- Ni<sub>2</sub>AlAs in Pmc2<sub>1</sub>, biaxially strained by +2% in the (100) plane: DFT-PBEsol cell volume per atom 13.2 A^3/atom
- MoWSe<sub>4</sub> in P-6m2: HSE06@PBE computed band gap 1.32 eV [expt.: Mo0.5W0.5Se2 (monolayer, P63/mmc): optical gap 1.57 eV (monolayer, 300 K, photoluminescence)]
- LaLuF<sub>6</sub> in P2/m: DFT-PBE cell volume per atom 16.1 A^3/atom
- Ag: DFT-PBEsol isotropic Poisson ratio (VRH) 0.369, longitudinal sound speed in the polycrystalline material 3.931 km/s, polycrystalline shear wave velocity 1.793 km/s, θ<sub>D</sub> from elastic constants 235.7 K [expt.: Poisson's ratio 0.36 (polycrystalline average), longitudinal speed of sound 3.6 km/s (approximate), transverse speed of sound 1.6 km/s (0.99 fine), Debye temperature 225 K (compiled low-temperature limit)]
- FeBi<sub>2</sub>SnO<sub>6</sub> in R3: DFT-PBE net magnetic moment μ 0.40 μ_B/atom
- InGa<sub>2</sub>Sb<sub>3</sub> in I-4m2: DFT-r2SCAN (remark: doubtful: the gap is so narrow that the bands may be inverted) hole effective mass (harmonic mean over directions) 0.043 mₑ
- In<sub>5</sub>P<sub>2</sub>As<sub>3</sub> in Imm2, biaxially strained by +1.5% in the (010) plane: GFN1-xTB (tight binding) E(ε) − E(0) 3.303 meV per atom, mean in-plane normal stress in the tension-positive convention 1.307 GPa
- KYPt<sub>2</sub>As<sub>2</sub> in Pmm2: DFT-PBE ΔE<sub>f</sub> -0.74 eV atom⁻¹
- cubic AgTaO<sub>3</sub>, biaxially strained by -1% in the (001) plane: CHGNet 0.3.0 (machine-learned potential) lowest optical-branch frequency at the BZ center (negative for an imaginary mode) -138.1 cm^-1
- NaLaSn2S6 in P4/mmm: DFT-PBEsol mass per unit volume 4.043 g/cc, average nearest-neighbor distance 2.682 Å, lattice constant a 4.863 Å, c-axis lattice parameter 10.28 Å, ⟨d⟩ from the Na site to its 4 NNs 3.438 Å
- B2 RuAl in Pm-3m, -1.6% uniaxial strain along [001]: DFT-PBEsol mass per unit volume 8.116 g/cc, average nearest-neighbor distance 2.572 Å, min. Al–1NN distance 2.572 Å, distance from aluminum to the furthest atom in its first coordination sphere 2.572 Å, mean transverse normal strain 0.517 % [expt.: unstrained RuAl (B2, Pm-3m): density 7.95 g/cm³]
- Ga<sub>2</sub>CS in R3m, -2% strain applied along the [0001] axis: HSE06@PBE computed band gap 1.76 eV
- LuSc<sub>2</sub>CoSi<sub>3</sub> in C2/m: DFT-PBE ΔE<sub>f</sub> -0.82 eV atom⁻¹
- Hf2ZrTi2S10, sheet: revPBE (remark: doubtful) electron effective mass m* 0.52 mₑ
- In2AsSb in P-4m2, on the lattice of In2PSb: DFT (LDA) G<sub>H</sub> 24.36 GPa, Young's modulus (Voigt–Reuss–Hill average) 65.08 GPa, elastic constant C<sub>11</sub> 104.6 GPa, elastic constant C<sub>12</sub> 38.35 GPa, elastic constant C<sub>13</sub> 55.22 GPa, elastic constant C<sub>33</sub> 87.53 GPa
- AlBNAs in P-6m2, +1% biaxial strain in the (0001) plane: PBE+D3 hole effective mass (harmonic mean over directions) 1.072 mₑ, E(ε) − E(0) 4.821 meV per atom, mean in-plane normal stress in the tension-positive convention 4.813 GPa